Calculated properties

formula; space group; case; method; remark; result; experiment
rock salt AlN with Sr on 8.33% of the cation sites and Zr on 8.33% of the cation sites; -; stress-free, one quasi-random Al40Sr4Zr4N48 cell; r2SCAN+rVV10; not checked against measurements; lattice constant a 4.246 Å; -
Mg/W co-substituted anatase TiO2 with 1 Mg and 1 W on the Ti sublattice per 16 f.u.; -; Pmm2 symmetry, lowest in energy of the configurations tested, relaxed at zero stress, axes as in ideal anatase (a ≤ b); PBEsol; not checked against measurements; "lattice constant a 3.780 Å; lattice constant b 3.784 Å; lattice constant c 9.588 Å; volume per formula unit 34.29 Å³"; -
anatase TiO2 with 1 Dy for Ti and 1 Ta for Ti in 16 formula units; -; lowest arrangement found, stress-free, space group P1, the ideal anatase cell's axes a ≤ b; PBEsol; not checked against measurements; "lattice constant a 3.802 Å; lattice constant b 3.802 Å; lattice constant c 9.740 Å; volume per formula unit 35.20 Å³; largest deviation of a cell angle from 90° 0.4 degrees"; -
polar Pca2₁ phase of HfO2 with 6.25 cat.% Lu and compensating vacancies on 1.56% of O sites; -; (111) layer biaxially strained by -2%, one Hf30Lu2O63 quasirandom cell, no configurational averaging; r2SCAN+rVV10; not checked against measurements; "lattice constant a 5.189 Å; lattice constant b 4.992 Å; lattice constant c 5.044 Å"; -
polar orthorhombic (Pca21) Hf0.5Zr0.5O2 with Al on 6.25% of the cation sites and Cl on 3.12% of the anion sites; -; stress-free, one quasi-random Hf15Zr15Al2O62Cl2 cell; r²SCAN; not checked against measurements; "lattice constant a 5.334 Å; lattice constant b 5.052 Å; lattice constant c 5.095 Å"; -
Zn/Sb co-substituted anatase TiO2 with 2 Zn and 4 Sb on the Ti sublattice per 12 f.u.; -; lowest arrangement found, stress-free, space group Cc, the ideal anatase cell's axes a ≤ b; PBEsol; not checked against measurements; "lattice constant a 3.846 Å; lattice constant b 3.861 Å; lattice constant c 9.837 Å; volume per formula unit 36.52 Å³"; -
rutile TiO2 supercell (8 formula units) containing 1 interstitial H plus 1 Al substituting for Ti; -; film orientation: (101), in-plane lattice: clamped to IrO2, space group: P1, configuration: lowest in energy found, axes: ideal rutile cell; r2SCAN+rVV10; "not checked against measurements; for one orientation of the dopants; the film keeps a shear from its dopants' order"; "lattice constant a 4.679 Å; lattice constant b 4.417 Å; lattice constant c 2.949 Å"; -
rock salt Zn0.67Mg0.33O with Si on 4.17% of the cation sites and compensating vacancies on 4.17% of the cation sites; -; stress-free, one quasi-random Zn28Mg16Si2O48 cell; r2SCAN+rVV10; not checked against measurements; lattice constant a 4.217 Å; -
Mg/Sb co-substituted anatase TiO2 with 2 Mg and 4 Sb on the Ti sublattice per 12 f.u.; -; most stable configuration found, cell and ions fully relaxed, P-1 symmetry, ideal anatase axes (a ≤ b); LDA; not checked against measurements; "lattice constant a 3.817 Å; lattice constant b 3.827 Å; lattice constant c 9.683 Å; volume per formula unit 35.37 Å³; largest deviation of a cell angle from 90° 0.2 degrees"; -
Hf0.5Zr0.5O2:N,F in the polar Pca21 orthorhombic phase, 3.12% N and 3.12% F anion-site substitution; -; zero external stress, random alloy modelled by one Hf16Zr16O60N2F2 SQS; PBEsol; not checked against measurements; "lattice constant a 5.242 Å; lattice constant b 5.042 Å; lattice constant c 5.072 Å"; -
Ga-doped wurtzite Zn0.67Mg0.33O with Ga on 4.17% of cation sites and charge-compensating vacancies on 2.08% of cation sites; -; zero external stress, random alloy modelled by one Zn29Mg16Ga2O48 SQS; LDA; not checked against measurements; "lattice constant a 3.207 Å; lattice constant c 5.107 Å"; -
perovskite CaTiO3 with 2 Nd substituting for Ca and 1 Ca vacancy per 8 formula units; -; lowest-energy arrangement found, fully relaxed cell, space group Pmm2, pseudocubic a ≤ b ≤ c; r2SCAN+rVV10; not checked against measurements; "lattice constant a 3.808 Å; lattice constant b 3.818 Å; lattice constant c 3.861 Å; volume per formula unit 56.15 Å³"; -
niobium trialuminide; I4/mmm; D0₂₂, P = 8 GPa; r²SCAN; -; "lattice constant a 3.767 Å; lattice constant c 8.414 Å"; -
B1-phase GaN with Be occupying 16.7% and Si occupying 16.7% of cation sites; -; zero external stress, random alloy modelled by one Ga32Be8Si8N48 SQS; PBEsol; not checked against measurements; lattice constant a 4.151 Å; -
zinc blende AlN co-doped with 4.17% Ga and 4.17% Gd on the cation sites; -; zero external stress, random alloy modelled by one Al44Ga2Gd2N48 SQS; r²SCAN; not checked against measurements; lattice constant a 4.415 Å; -
layered hexagonal (held flat) AlN with Ca on 16.7% of the cation sites and Hf on 16.7% of the cation sites; -; clamped to the wurtzite phase's (0001) plane at 0% biaxial strain, one quasi-random Al32Ca8Hf8N48 cell; r²SCAN; not checked against measurements; "lattice constant a 3.302 Å; lattice constant c 4.674 Å"; -
polar Pca2₁ phase of Hf0.75Zr0.25O2 with 3.12 cat.% Ca and compensating vacancies on 1.56% of O sites; -; zero external stress, random alloy modelled by one Hf23Zr8CaO63 SQS; r²SCAN; not checked against measurements; "lattice constant a 5.260 Å; lattice constant b 5.044 Å; lattice constant c 5.088 Å"; -
layered hexagonal Al0.75Sc0.25N (layers constrained to be planar) co-doped with 2.08% Be on the cation sublattice and 2.08% O on the anion sublattice; -; zero external stress, random alloy modelled by one Al35Sc12BeN47O SQS; LDA; not checked against measurements; "lattice constant a 3.368 Å; lattice constant c 4.203 Å"; -
NiGe; Pnma; MnP-type structure, axes b < a < c; r²SCAN; -; "lattice constant a 5.311 Å; lattice constant b 3.453 Å; lattice constant c 5.795 Å"; a = 5.381, b = 3.428, c = 5.811 Å (on the paper's own axes)
Mg-alloyed rock-salt SrO containing 2 Mg in place of Sr per 16 formula units; -; single SQS realization, lattice and atoms fully relaxed at zero pressure, Cm, axes apc ≤ bpc ≤ cpc; LDA; not checked against measurements; "lattice constant a 4.972 Å; lattice constant b 5.008 Å; lattice constant c 5.008 Å; volume per formula unit 31.17 Å³"; -
polar orthorhombic (Pca21) HfO2 with Mg on 3.12% of the cation sites and Nb on 6.25% of the cation sites; -; zero external stress, random alloy modelled by one Hf29Nb2MgO64 SQS; PBEsol; not checked against measurements; "lattice constant a 5.222 Å; lattice constant b 5.004 Å; lattice constant c 5.033 Å"; -
O-doped layered hexagonal Al0.75Sc0.25N, held flat, with O on 6.25% of anion sites and 2.08% of cation sites vacant for compensation; -; lattice-matched in plane to wurtzite (0001), biaxially strained by -1%, one SQS supercell (Al35Sc12N45O3); PBEsol; not checked against measurements; "lattice constant a 3.196 Å; lattice constant c 4.497 Å"; -
zinc blende GaN co-doped with 12.5% Be and 12.5% Hf on the cation sites; -; zero external stress, random alloy modelled by one Ga36Be6Hf6N48 SQS; LDA; not checked against measurements; lattice constant a 4.450 Å; -
zinc blende GaN co-doped with 4.17% Mg and 4.17% Sn on the cation sites; -; zero external stress, random alloy modelled by one Ga44Mg2Sn2N48 SQS; r²SCAN; not checked against measurements; lattice constant a 4.526 Å; -